Calculated properties

Crystal  Space group  System  measured  Theory  Remark  Volume [Å3/atom]
B2 cobalt monosilicide  -  -  -  MACE-MPA-0 (machine-learned potential)  -  10.4
Nb<sub>2</sub>Ta<sub>2</sub>AsP<sub>3</sub>  Pmm2, no. 25  +2.4% uniaxial strain along [100]  -  PET-OMat-S (machine-learned potential)  -  16.6
ordered CoGe<sub>0.25</sub>Si<sub>0.75</sub>  R3, no. 146  -  -  PBE  -  11.3
Ni<sub>4</sub>Co<sub>2</sub>Fe  R-3m, no. 166  -  -  PBE  -  11.0
CuGaCl4  Cmmm  at 2 GPa  CuGaCl4 (P-42c) at ambient pressure: volume 24.90 Å³/atom (288 K, diffraction)  MACE-MPA-0 (machine-learned potential)  -  21.0
TiNbCo4  F-43m  -  -  r2SCAN  doubtful  12.7
dicopper tin trisulfide  Cm, no. 8  -2% uniaxial strain along [100]  unstrained Cu2SnS3 (Cc): volume 20.11 Å³/atom (diffraction)  PBEsol  -  19.5
SnSi<sub>2</sub>Ge<sub>3</sub>  Imm2, no. 44  +1% uniaxial strain along [001]  -  r2SCAN  -  23.6
Cd<sub>2</sub>Cs<sub>2</sub>I<sub>3</sub>Br<sub>3</sub>  R-3m, no. 166  -  -  SevenNet-0 (machine-learned potential)  -  39.6
FePt  R-3m, no. 166  -  FePt (P4/mmm): volume 13.70 Å³/atom (diffraction)  MEAM (force field)  not the ground state  13.6
Cu<sub>3</sub>Ni  R-3m, no. 166  +1% biaxial strain in the (0001) plane  -  LDA  -  10.7
VTaSc<sub>2</sub>O<sub>8</sub>  I-4, no. 82  -2% biaxial strain in the (001) plane  -  r2SCAN  -  10.4
AlIn<sub>2</sub>N<sub>3</sub>  Cmc2<sub>1</sub>, no. 36  -3% uniaxial strain along [010]  -  PBEsol  -  13.4
Mg3SSe2  Imm2  -  -  PBEsol  -  24.9
Bi<sub>6</sub>S<sub>2</sub>Se<sub>3</sub>Te<sub>4</sub>  Cm, no. 8  -  -  PET-OMat-S+D3(BJ) (machine-learned potential)  -  30.1
AlFe<sub>2</sub>Mo  I4/mmm, no. 139  -  -  MACE-MPA-0 (machine-learned potential)  doubtful  12.6